Computed values

Formula & Symmetry & System & Theory & Volume [Å3/atom] & experiment \\
\hline
RuZr intermetallic & No. 166 & - & LDA & 17 & RuZr (Pm-3m): volume 17.16 Å³/atom (diffraction) \\
NaNbS3 (sodium niobium sulfide) & No. 38 & - & PBEsol & 22 & - \\
CaMoSe4 & I41/a & - & r²SCAN & 28 & - \\
Ta2Ti3Ge & R-3m & - & MACE-MPA-0 (machine-learned potential) & 17 & - \\
W2SO5 & No. 99 & - & r²SCAN & 18 & - \\
AcScTeO6 & No. 149 & uniaxial strain ε = +2% along [0001] & PBEsol & 15 & - \\
α-quartz germanium(IV) oxide & No. 152 & -1.5% isotropic strain within the (0001) plane & SG4 & 13 & unstrained GeO2 (P3121): volume 13.54 Å³/atom (298 K, diffraction) \\
NaZnSH & No. 166 & - & PBEsol & 16 & - \\
YAl2GaN4 & Pmm2 & - & PET-MAD-S 1.6 (machine-learned potential) & 12 & - \\
Ni3Ag intermetallic & No. 12 & - & MACE-MPA-0 (machine-learned potential) & 13 & - \\
In2AgZn intermetallic & No. 99 & - & LDA & 19 & - \\
AlB4As5 & No. 160 & - & PBEsol & 15 & - \\
calcium pyrotantalate (Ca2Ta2O7) & No. 227 & uniaxial strain ε = -4.5% along [111] & PET-OMat-S (machine-learned potential) & 13 & unstrained Ca2Ta2O7 (Fd-3m): volume 12.67 Å³/atom (diffraction) \\
sodium metagallate (NaGaO2) & No. 166 & +2% isotropic strain within the (0001) plane & r²SCAN & 11 & unstrained NaGaO2 (Pna21): volume 13.12 Å³/atom (diffraction) \\
La3Y3Bi3Te2Se & Cm & at 1 GPa & HSE06 & 31 & - \\
ordered Ca2NCl0.5I0.5 & No. 166 & +2.4% isotropic strain within the (11-20) plane & r²SCAN & 22 & - \\